| Formula | Symmetry | Theory | Result | observed |
|---|---|---|---|---|
| K2Ag8MnAl5F28 | P2 | HSE06 | calculated least direct gap 3.25 eV; calculated band gap with spin-orbit coupling 3.20 eV | - |
| Ba11As4Se5 | C2 | HSE06 | calculated least direct gap 1.82 eV; calculated band gap with spin-orbit coupling 1.78 eV | - |
| AlAsO4 | I41md | HSE06 | calculated least direct gap 2.94 eV; calculated band gap with spin-orbit coupling 2.94 eV | - |
| LiBiO3 | R-3 | HSE06 | calculated least direct gap 2.88 eV; calculated band gap with spin-orbit coupling 2.71 eV | LiBiO3 (Pccn): optical gap 1.7 eV (diffuse reflectance), optical gap 1.8 eV (diffuse reflectance) |
| AlVFe2 | P4/mmm | HSE06 | calculated least direct gap 1.21 eV | - |
| ZnBa2As2S6 | P21 | HSE06 | calculated least direct gap 2.69 eV | - |
| TaNbO2I4 | Pmn21 | HSE06 | calculated least direct gap 1.88 eV; calculated band gap with spin-orbit coupling 1.72 eV; density 5.63 g/cm³; energy above competing phases 17 meV/atom | - |
| ordered Ga0.75Al0.25N | Pmn21 | HSE06 | calculated least direct gap 3.79 eV; calculated band gap with spin-orbit coupling 3.78 eV | Ga0.75Al0.25N (alloy): optical gap 4.2 eV (film, nanostructure, 10 K, approximate absorption edge, waveguide layer in GaN quantum dot heterostructure, photoluminescence excitation); Ga0.75Al0.25N (alloy, P63mc): band gap 3.95 eV (film, 106 nm, 300 K, spectroscopic ellipsometry) |
| GeAs2 | Pbam | HSE06 | calculated least direct gap 1.48 eV; calculated band gap with spin-orbit coupling 1.45 eV | band gap 1.06 eV, band gap 1.06 eV (orthorhombic GeAs2 type) |
| Zn2AuGaTe4 | I-42m | HSEsol | calculated least direct gap 1.28 eV; calculated band gap with spin-orbit coupling 1.01 eV; density 6.62 g/cm³; energy above competing phases 1 meV/atom | - |
| Sc2Mn6O9 | P-31m | HSE06 | calculated least direct gap 3.73 eV; density 4.82 g/cm³; energy above competing phases 65 meV/atom | - |
| Al3O5H | C2 | HSE06 | calculated least direct gap 7.78 eV | - |
| TiLiIO6 | R-3 | HSE06 | calculated least direct gap 4.20 eV; calculated band gap with spin-orbit coupling 3.98 eV | - |
| Bi3Sr7LiTe3 | R3 | HSE06 | calculated least direct gap 1.75 eV; calculated band gap with spin-orbit coupling 1.27 eV | - |
| Cu3Ag3Cs2Ge8Si6S24 | P2 | HSE06 | calculated least direct gap 3.07 eV; calculated band gap with spin-orbit coupling 3.06 eV | - |
| BiY3O6 | Ia-3 | r²SCAN | calculated least direct gap 2.83 eV | - |
| W12IrAl7O48 | P1 | HSE06 | calculated least direct gap 2.31 eV; calculated band gap with spin-orbit coupling 2.15 eV | - |
| CuSr2AsTe | P63/mmc | r2SCAN+rVV10 | calculated least direct gap 0.89 eV | - |
| SiSe2 | I-42d | HSE06 | calculated least direct gap 3.51 eV; calculated band gap with spin-orbit coupling 3.33 eV | SiSe2 (phase not stated): band gap 2.4 eV |
| K4TeSe | P4/mmm | r2SCAN+rVV10 | calculated least direct gap 2.42 eV | - |
| Sn2CdBeAs4 | I-42m | HSE06 | calculated least direct gap 0.67 eV; calculated band gap with spin-orbit coupling 0.55 eV | - |
| PtBa3O4 | Pmm2 | HSEsol | calculated least direct gap 1.29 eV; calculated band gap with spin-orbit coupling 1.18 eV; density 7.79 g/cm³; energy above competing phases -2 meV/atom | - |
| Tl2O | P-3m1 | HSE06 | calculated least direct gap 1.20 eV; calculated band gap with spin-orbit coupling 0.86 eV | - |
| AlAg2TlS4 | I-4 | r2SCAN+rVV10 | calculated least direct gap 0.88 eV | - |